Computed values

When tetragonal Na2InAlS4 (I-4, No. 82) is calculated with r²SCAN+SOC, the average electron effective mass is 0.34 m_e.
When tetragonal Zr4FeCo (I422, No. 97) is calculated with DFT-r2SCAN, the a is 6.259 angstrom, the unit-cell parameter c is 5.676 angstrom, the mass per unit volume is 7.165 g/cm³, the average nearest-neighbor distance ⟨d_NN⟩ is 2.703 angstrom and the average bond length from Fe to its 10 closest atoms is 2.730 angstrom.
When MoAl (P4/mmm) is calculated with DFT-HSE06, the average DOS within approximately ±0.2 eV of the Fermi level is 0.491 states/eV per atom and the ⟨v_F⟩ is 8.253 10⁵ m/s.
When AlB2-type chromium diboride is calculated with SOGGA, the magnetic moment per atom is 0.1 μB per atom.
When θ-manganese mononitride (I4/mmm, No. 139) (-3% axial strain in the [110] direction) is calculated with AM05, the average DOS within approximately ±0.4 eV of the Fermi level is 0.475 states/eV per atom and the maximum spin magnetic moment on a single atom is 3.101 μ_B. Measurements on unstrained MnN (theta-MnN, tetragonally distorted NaCl type, I4/mmm) find an ordered moment of 3.3 μB (for Mn, 300 K, neutron powder diffraction).
When trigonal BeZn2Se2Te (P3m1, No. 156) is calculated with DFT-HSE06, the computed minimum vertical band gap is 2.321 eV.
When trigonal SrBeSbH (P3m1, No. 156) (+3% axial strain in the [0001] direction) is calculated with SOGGA11, the softest optical mode frequency at q = 0 (negative if unstable) is 106.1 cm⁻¹.
When CO2 (R-3m) (at 1.5 GPa) is calculated with rVV10 (remark: without LO-TO splitting), the ω_max(Γ) is 2250 cm⁻¹. In experiments on CO2 (alpha-CO2 (cubic), Pa-3), the highest zone-centre phonon is 2344 cm⁻¹ (film, 65 K, infrared transmission spectroscopy).
We ran r²SCAN+rVV10 on TaW3Ag2 (Cmmm) and found that its average DOS within approximately ±0.2 eV of the Fermi level is 0.591 states/eV per atom.
We ran DFT-r2SCAN on Pd2In3 (P-3m1) (-2.4% biaxial strain in the (0001) plane, other dimensions held) (remark: doubtful: the k-mesh, or the interpolation on it, may be too coarse) and found that its strain energy E_s is 18.08 meV atom⁻¹ and its average in-plane stress (tensile positive) is -6.593 GPa.
We ran DFT-HSE06 on hexagonal SrCuGa (P63/mmc, No. 194) and found that its volume per atom is 25 Å³ per atom.
We ran TASK on rhombohedral MgZn4S4Se (R3m, No. 160) and found that its hole effective mass m_h* harmonically averaged over directions is 0.722 m_e.
We ran GFN1-xTB (tight binding) on monoclinic ordered Sn0.375Ge0.625 (Cm, No. 8) (ε_biax = +3% in the (001) plane) and found that its strain energy E_s is 13.85 meV atom⁻¹ and its average in-plane stress (tensile positive) is 2.599 GPa.
When orthorhombic Ga (gallium) (Cmcm, No. 63) (under 9 GPa pressure) is calculated with DFT-r2SCAN (remark: without LO-TO splitting), the ω_max(Γ) is 232 cm⁻¹. Experimentally, Ga (Cmce) at ambient pressure has a highest zone-centre phonon of 246 cm⁻¹ (Raman scattering).
When rhombohedral TlSiP (R3m, No. 160) is calculated with DFT (LDA) (remark: doubtful: it includes the strain energy of another functional's geometry), the formation energy is 0.2 eV per atom.
When Ba2Cd2Au4ZnAg (C222) is calculated with DFT-r2SCAN (remark: without LO-TO splitting), the ω_max(Γ) is 138 cm⁻¹.
We ran DFT-r2SCAN on triclinic CaIn2PbI5Br (P1, No. 1) and found that its computed electronic band gap is 2.9 eV.
When tetragonal Al3As2Sb (I-4m2, No. 119) (ε_biax = -3% in the (001) plane) is calculated with TASK, the computed electronic band gap is 1.8 eV.
We ran r²SCAN+D3(BJ) on trigonal Zr2SnS5Se (P3m1, No. 156) (under 3 GPa pressure) and found that its relative change in volume ΔV/V_0 is -7.099 %.
We ran DFT (LDA) on orthorhombic InAl5P6 (C222, No. 21) and found that its volume per atom is 21 Å³ per atom.
We ran DFT-PBEsol on monoclinic Na2LiI3Br6 (C2/m, No. 12) and found that its computed electronic band gap is 1.0 eV.
We ran TASK on tetragonal ordered Hf0.5Zr0.5Hg (P4mm, No. 99) and found that its average DOS within approximately ±0.2 eV of the Fermi level is 0.838 states/eV per atom and its ⟨v_F⟩ is 3.969 10⁵ m/s.
We ran PBEsol+DMFT on Ti2CrN (R-3m) (on the lattice of Zr2CrN) and found that its largest persistent d-electron local moment in the paramagnet is 4.793 μ_B and its largest instantaneous d-shell moment m_inst is 4.819 μ_B.
We ran DFT-PBEsol on rhombohedral HfSi5C6 (R3, No. 146) (ε_biax = +1.5% in the (0001) plane) and found that its strain energy E_s is 7.433 meV atom⁻¹ and its average in-plane stress (tensile positive) is 7.043 GPa.